{"compound": "MgZnS2", "space_group": "I-42d", "system": "under uniaxial strain of +2% in the [110] direction", "method": "HSE06 hybrid DFT", "length of lattice vector a [angstrom]": 5.611, "length of lattice vector c [angstrom]": 10.90, "ρ [g/cm3]": 2.977, "mean nearest-neighbour distance [angstrom]": 2.381, "shortest S nearest-neighbour distance [angstrom]": 2.359, "longest S–neighbour distance in the first coordination sphere [angstrom]": 2.457}
{"compound": "SrCa2F6", "space_group": "P-31m", "system": "(0001) in-plane biaxial strain of -0.8%", "method": "HISS", "calculated smallest direct gap [eV]": 10.06, "strain energy [meV/atom]": 0.495, "⟨σ_∥⟩ (tension positive) [GPa]": -0.578}
{"compound": "PdSn", "space_group": "Cmcm", "method": "BEEF-vdW", "formation energy from the elements [eV per atom]": -0.43}
{"compound": "ReAlSn", "space_group": "I4mm", "method": "DFT (PBEsol)", "bulk modulus B_0 [GPa]": 178}
{"compound": "Cs2TiSe3", "space_group": "Cmcm", "system": "-2% biaxial strain in the (010) plane", "method": "PET-MAD-S 1.6 (machine-learned potential)", "volume [Å³ per atom]": 34.3}
{"compound": "Sr3Ca2ZnN3Cl3", "space_group": "Cm", "method": "PET-MAD-S 1.6+D3(BJ) (machine-learned potential)", "Voigt–Reuss–Hill shear modulus [GPa]": 37.05, "VRH-averaged elastic modulus E [GPa]": 91.50, "highest phonon frequency at q = 0 for the cell used in the calculation [cm-1]": 449.1, "E_mix (ref. SrCaNCl and SrZnNCl, both R3m) [meV/atom]": -48.51, "isotropic Poisson ratio (VRH)": 0.235, "longitudinal wave speed c_L in a polycrystal [km s⁻¹]": 5.261}
{"compound": "Ta2WSiC4", "space_group": "P3m1", "system": "(0001) in-plane biaxial strain of +1.6%", "method": "OFR2", "electronic density of states near the Fermi level (within about 0.2 eV) [states/eV per atom]": 0.513, "strain energy [meV/atom]": 5.932, "⟨σ_∥⟩ (tension positive) [GPa]": 4.567}
{"compound": "c-BN", "system": "under uniaxial strain of -2.4% in the [001] direction", "experiment": "unstrained BN (cubic, F-43m): thermal conductivity = 6 W/(cm K) (polycrystal), thermal conductivity = 6 W/(cm K), or 600 W/(m K) (300 K); unstrained BN (zincblende, F-43m): thermal conductivity = 7.4 W/(cm K)", "method": "r2SCAN meta-GGA", "wavenumber of the lowest-lying optical phonon at the Brillouin zone centre (negative if imaginary) [cm-1]": 1053, "average lattice thermal conductivity at 300 K [W/(m K)]": 903.0, "κ_lat ⊥ c at 300 K [W/(m K)]": 911.0, "c-axis lattice thermal conductivity at 300 K [W/(m K)]": 886.9, "mean phonon thermal conductivity κ_ph at 300 K, excluding phonon-isotope scattering [W/(m K)]": 2017}
{"compound": "BaB2SiS6", "space_group": "P1", "method": "DFT (PBEsol)", "formation energy from the elements [eV per atom]": -0.96}
{"compound": "Mg6AuAg", "space_group": "I4/mmm", "method": "DFT (PBEsol)", "elastic constant C33 [GPa]": 47.63, "elastic constant C44 [GPa]": 52.21, "isotropic Poisson ratio (VRH)": 0.309, "longitudinal wave speed c_L in a polycrystal [km s⁻¹]": 4.082, "shear sound speed (polycrystalline) [km s⁻¹]": 2.145, "Debye temperature from elastic constants [K]": 264.6}
{"compound": "Ba2SeH2", "space_group": "I4/mmm", "system": "(100) in-plane biaxial strain of -1%", "method": "r2SCAN meta-GGA", "strain energy [meV/atom]": 1.302, "⟨σ_∥⟩ (tension positive) [GPa]": -0.866}
{"compound": "Cu3Sc2AlO6", "space_group": "C2/m", "method": "DFT-LDA", "remark": "doubtful", "directional harmonic mean hole mass ⟨1/m_h*⟩⁻¹ [m0]": 2.724}
{"compound": "Gd2Si2O7", "space_group": "C2/m", "system": "ε_biax = +1.5% in the (100) plane, all other strains zero", "method": "HSE06 hybrid DFT", "net magnetization [μ_B/atom]": 1.27}
{"compound": "Sr2Cd2SiGe", "space_group": "P4mm", "system": "at the lattice parameters of Sr2Mg2SiGe", "method": "HSE06 hybrid DFT", "remark": "without LO-TO splitting", "highest phonon wavenumber at q = 0 (without LO–TO splitting) [cm-1]": 227}
{"compound": "Rb3AgO2", "space_group": "Ibam", "method": "r2SCAN meta-GGA", "formation energy from the elements [eV per atom]": -0.97}
{"compound": "Nb4N5", "space_group": "I4/m", "experiment": "volume = 11.28 Å³/atom (diffraction)", "method": "DFT (PBEsol)", "volume [Å³ per atom]": 11.0}